First-principles data

rhombohedral AgI6InNaY (R3, #146)
functional: r2SCAN+rVV10+SOC
calculated band gap: 2.43 eV

Mg2CdZnTe4 (Pmm2), +3.38% shear strain between [010] and [100]
functional: evGW0@r2SCAN
calculated band gap: 2.80 eV

tetragonal AlCd2LiO4 (I-42m, #121)
functional: GGA-PBEsol
remark: without LO-TO splitting
highest zone-center phonon frequency: 675 cm-1

cubic Co4HfIr (F-43m, #216)
functional: r2SCAN meta-GGA
formation energy: -0.31 eV/atom

hexagonal GeN2Sn (P63/mmc, #194)
functional: HSE06 hybrid DFT
lowest optical phonon at the zone centre (negative if imaginary): -79.75 cm⁻¹

orthorhombic AuBr2Cl2K2 (Cmmm, #65)
functional: HSE06 hybrid DFT
lowest optical phonon at the zone centre (negative if imaginary): 42.70 cm⁻¹

tetragonal Al3P2Sb (I-4m2, #119), +1% equibiaxial strain in (001)
functional: HSE06 hybrid DFT
calculated smallest direct gap: 1.889 eV

1T-TiSe2 (P-3m1), +3.6% uniaxial strain along [11-20], other dimensions held
functional: DFT-LDA
density of states within about 0.2 eV of the Fermi level: 0.336 states/eV per atom
mean Fermi velocity: 3.965 10⁵ m/s
energy relative to the unstrained cell: 8.295 meV/atom
uniaxial stress, positive in tension: 4.234 GPa

hexagonal Al3C3Sc (P63/mmc, #194)
functional: GW (G0W0 from HSE06)
calculated smallest direct gap: 2.557 eV

trigonal Al3Ga2InSb6 (P3m1, #156), +2% equibiaxial strain in (11-20)
functional: r2SCAN meta-GGA
energy relative to the unstrained cell: 8.262 meV/atom
mean in-plane stress, positive in tension: 2.142 GPa

monoclinic CaO4W (P2/c, #13), +1.6% equibiaxial strain in (100)
functional: r2SCAN meta-GGA
lowest optical phonon at the zone centre (negative if imaginary): 70.62 cm⁻¹
mean electronic relative permittivity: 3.873
long-wavelength refractive index (mean over directions): 1.968
measured: unstrained CaO4W (scheelite, I41/a): electronic permittivity = 3.75 (along c), refractive index = 1.918 (at 589 nm)

BaScAgTeSe2 (Cmc21)
functional: r2SCAN meta-GGA
mean electron effective mass: 0.73 m_e

trigonal ClFeKO6 (P312, #149)
functional: HSE06 hybrid DFT
largest spin moment on one atom: 1.825 μB

cubic CaInLiY (F-43m, #216)
functional: HSE06 hybrid DFT
formation energy: -0.35 eV/atom

tetragonal C3Ge2Sn5 (I-4m2, #119)
functional: GGA-PBEsol
remark: without LO-TO splitting
highest zone-center phonon frequency: 522 cm-1

trigonal CV2 (P-3m1, #164), +2% uniaxial strain parallel to [0001]
functional: PET-OMat-S (machine-learned potential)
volume: 11.0 Å³/atom
measured: unstrained CV2 (Pbcn): volume = 10.99 Å³/atom (diffraction)